Calculated properties

r2SCAN gives monoclinic CaPdSi [P2$_{1}$/c, No. 14] an average volume per atom of 20 Å³/atom.

HSE06 gives orthorhombic ZnP [Pbca, No. 61] a calculated direct band gap of 1.82 eV.

r2SCAN predicts that rhombohedral ScGa(BO$_{3}$)$_{2}$ [R$\bar{3}$, No. 148] has a low-frequency dielectric constant of 12.

HSE06 gives Ag2ZnSiTe4 [I-4] an average volume per atom of 30 Å³/atom.

r2SCAN gives hexagonal Sr$_{4}$Zn$_{3}$Si$_{5}$ [P6$_{3}$/mmc, No. 194] (spin-orbit: if heavy) a phonon-limited resistivity at 300 K along the most conductive direction (r2SCAN, with any spin-orbit correction) of 77.00 μΩ·cm, a r2SCAN electrical resistivity anisotropy ratio (max/min, including any SOC correction) of 1.76, a Ziman resistivity ρ$_{e}$-ph at T = 77 K (r²SCAN plus SOC correction, if any) of 13.70 μΩ·cm, a temperature coefficient of resistivity (TCR) due to electron-phonon scattering at 300 K of 0.369 % per K, an electron transport relaxation time τ$_{tr}$ at 300 K (Drude model, r2SCAN, incl. any SOC correction) of 15.6 fs and a ħω_p (r2SCAN, incl. any SOC correction) of 1.87 eV.

r2SCAN predicts that tetragonal Cu$_{2}$CdSiS$_{4}$ [I$\bar{4}$2m, No. 121] has a low-frequency dielectric constant of 10.

PBEsol predicts that tetragonal Ti$_{5}$Te$_{4}$ [I4/m, No. 87] has an average volume per atom of 21 Å³/atom. When it is measured, the volume is 21.65 Å³/atom (diffraction).

r2SCAN gives monoclinic In$_{2}$AlP$_{3}$ [Cc, No. 9] a formation energy per atom of -0.5 eV atom⁻¹.

r2SCAN+DMFT at 600 K with a fixed double counting, paramagnetic, with an assumed rate for phonons predicts that Fe4CoSi [P4/mmm] has a DMFT resistivity at 600 K of 139 μΩ·cm and a thermopower at 600 K from DMFT of 6.7 μV/K.

r2SCAN gives tetragonal ThRu$_{2}$Si$_{2}$ [I4/mmm, No. 139] a compression modulus of 175 GPa.

r2SCAN predicts that KSbB2O6 [Cc] has an average volume per atom of 12 Å³/atom. Experiment gives it a volume of 12.15 Å³/atom (293 K, diffraction).

r2SCAN gives trigonal PbGe$_{2}$O$_{6}$ [P$\bar{3}$1m, No. 162] a crystal density of 7.67 g cm⁻³, an energy relative to the most stable decomposition products of 5 meV/atom and a cohesive energy of 4.61 eV atom⁻¹.

r2SCAN with independent particles and r2SCANh's gap, where absorption reaches 1 per μm predicts that pseudocubic Si$_{3}$P$_{4}$ [P$\bar{4}$3m, No. 215] (gap: own, wavelength: 589, thickness: 500) (remark: by direct transitions alone, 0.22 eV above the indirect gap) has a photon energy at α = 1 × 10⁴ cm⁻¹ of 1.31 eV.

HSE06 gives tetragonal PtTh$_{3}$Te$_{2}$ [P4/mmm, No. 123] a calculated E$_{gap}$ of 0.0 eV.

r2SCAN predicts that Sc2OsZn [P4/mmm] has a magnetization M of 0.0 μB per atom.

r2SCAN gives cubic Sr$_{4}$Al$_{6}$WO$_{16}$ [I$\bar{4}$3m, No. 217] an average volume per atom of 16 Å³/atom. Experiment gives it a volume of 15.48 Å³/atom (diffraction).

r2SCAN predicts that the monoclinic Ti$_{2}$Te (001) surface [C2/m, No. 12] has a vacuum work function of 3.8 eV.

HSE06 predicts that tetragonal CuBe$_{2}$GaTe$_{4}$ [I$\bar{4}$2m, No. 121] has a calculated E$_{gap}$ of 1.6 eV.

linear response in r2SCAN gives hexagonal Sc$_{2}$AsSe [P6$_{3}$/mmc, No. 194] an electron-phonon coupling constant of 0.28.

Boltzmann equation in r2SCAN gives tetragonal LiLuO$_{2}$ [I4$_{1}$/amd, No. 141] a mean phonon Γ/ω (r2SCAN, 300 K) of 21.4 %.

r2SCAN+D4 gives rhombohedral GaSiTe [R$\bar{3}$m, No. 166] an average volume per atom of 27 Å³/atom.

r2SCAN+D4 gives triclinic Ge$_{2}$Te$_{3}$ [P1, No. 1] (temperature: 300) a largest principal value of the lattice thermal conductivity tensor at 300 K from r²SCAN with van der Waals interactions of 0.60 W/m-K, a direction-averaged phonon thermal conductivity of the isotopically pure crystal at 300 K from the Boltzmann transport equation with r2SCAN of 0.44 W/m-K, a four-phonon (4ph) share of scattering among the phonons responsible for heat transport at 300 K from the Peierls–Boltzmann equation in r2SCAN of 22.0 %, a phonon mean-free-path at a normalised accumulated thermal conductivity of 0.5 at 300 K (Peierls–Boltzmann equation, r²SCAN) of 16.2 nm, a lattice contribution to the thermal conductivity along a at 300 K (Boltzmann transport, r2SCAN functional) of 0.58 W/m-K and a κ$_{ph}$(300 K) parallel to b from the Peierls–Boltzmann equation at the r²SCAN level of 0.49 W/m-K.

r2SCAN predicts that hexagonal Sc$_{5}$MgIn$_{3}$ [P6$_{3}$/mcm, No. 193] has a compression modulus of 68 GPa.

Ziman's formula (on r2SCAN's electron-phonon coupling, with PBEsol's spin-orbit correction) predicts that tetragonal SrPd$_{2}$Au$_{4}$ [I4/mmm, No. 139] has a r2SCAN phonon-limited temperature coefficient of resistivity α at 300 K with any correction for spin-orbit coupling of 0.344 % per K.

r2SCAN predicts that the orthorhombic IrPdB (113) surface [Fdd2, No. 43] has a specific surface energy of 2.1 J m-2.

r2SCAN predicts that SrCoF5 [P21/c] has a largest atom-resolved magnetic moment of 3.05 μ_B, a spontaneous magnetization of 0.00 T and an energetic preference for ferromagnetism over the lowest-lying alternative ordering of -37 meV per magnetic atom.

HSE06 gives trigonal HfW$_{2}$O$_{8}$ [P$\bar{3}$m1, No. 164] an average volume per atom of 18 Å³/atom.

r2SCAN predicts that rhombohedral Ho$_{3}$N$_{2}$ [R$\bar{3}$m, No. 166] (non-spin-polarized) has a formation energy per atom of -1.6 eV atom⁻¹.

HSE06 predicts that vysotskite (PdS) [P42/m] has a calculated direct band gap of 1.10 eV, a crystal density of 6.68 g cm⁻³ and an energy relative to the most stable decomposition products of 18 meV/atom. In the lab, it shows a band gap of 1.6 eV (approximate, n-type) and a density of 6.6 g/cm³ (tetragonal, 298.15 K).

r2SCAN predicts that the orthorhombic Pd$_{2}$Te (130) surface [Cmc2$_{1}$, No. 36] has a vacuum work function of 4.8 eV.

Boltzmann equation in the hybrid HSE06 predicts that monoclinic Zn$_{2}$Pd$_{3}$O$_{8}$ [C2/m, No. 12] (temperature: 300) has an orientationally averaged κ$_{ph}$ at T = 300 K from the BTE with HSE06 force constants of 12.15 W/m-K, a lowest directional lattice thermal conductivity at 300 K from the Boltzmann transport equation with HSE06 of 6.20 W/m-K, a κ$_{ph}$ anisotropy ratio (max/min, 300 K, HSE06-BTE) of 2.63, a mean ratio of phonon linewidth to phonon frequency at 300 K from the Boltzmann equation with HSE06 force constants of 1.78 % and an off-diagonal fraction κ$_{OD}$/κ$_{L}$ at 300 K from phonon Boltzmann transport at the HSE06 level of 2.70 %.

r2SCANh predicts that tetragonal Zn$_{2}$SiS$_{4}$ [I$\bar{4}$, No. 82] has an ε$_{∞}$ of 5.12, a min. optical phonon freq. (Γ point) of 103 cm⁻¹ and a maximum zone-center phonon frequency with LO-TO splitting of 566 cm⁻¹.